Computed values

rev-vdW-DF2 predicts that SnPb2SeTe2 (P3m1, No. 156) has a V/N of 32.0 A^3/atom. PW91 predicts that δ′-NbN (P63/mmc) has an electronic density of states near the Fermi level (within about 0.2 eV) of 0.205 states/eV per atom, a ⟨v_F⟩ of 4.478 10⁵ m/s and a relative energy (rocksalt phase = 0) of -151.2 meV atom⁻¹. HSE06@PBE gives Li4H3O3Br (P21/m, No. 11) a computed band gap E_g of 6.14 eV. DFT (r2SCAN) gives ordered Sn0.25Si0.75O2 (R3m, No. 160) (remark: doubtful: it includes the strain energy of another functional's geometry) a formation energy of -2.55 eV/atom. DFT-LDA gives MnZnS2 (manganese zinc sulfide) (Cm, No. 8) ((010) in-plane biaxial strain of +2%, no out-of-plane cell relaxation) a magnetic moment of 0.00 μB/atom. DFT-LDA predicts that S (P3121, No. 152) (remark: without LO-TO splitting) has a highest optical phonon frequency at Γ of 437 cm⁻¹. Measurements on S (orthorhombic S8, Fddd) find a highest zone-centre phonon of 470 cm⁻¹ (powder, Raman). HSE06@PBE gives HfSnO4 (hafnium tin oxide) (Cmmm, No. 65) (applied [010]–[001] shear of +1.5%) a computed band gap E_g of 4.18 eV. DFT (PBEsol) gives CoNiCu (P3m1) (-1% uniaxial strain along [1-100]) an electronic density of states near the Fermi level (within about 0.2 eV) of 1.112 states/eV per atom, a ⟨v_F⟩ of 2.971 10⁵ m/s, a spin polarization near E_F of -67.96 % and a maximum site-projected spin moment of 1.625 μB. MS2 predicts that CoIrGeSi (Pmm2, No. 25) has a magnetic moment of 0.19 μB/atom. PBE0 predicts that SnSi5 (tin silicide) (I-4m2, No. 119) has a computed E_g^dir of 1.542 eV. hybrid DFT (HSE06) predicts that ordered Cd0.5Hg0.5S (Pmn21, No. 31) has a computed band gap E_g of 1.18 eV. DFT (PBEsol) predicts that Pt2Si (platinum silicide) (P63/mmc, No. 194) (at p = 4 GPa) has a computed band gap E_g of 0.00 eV.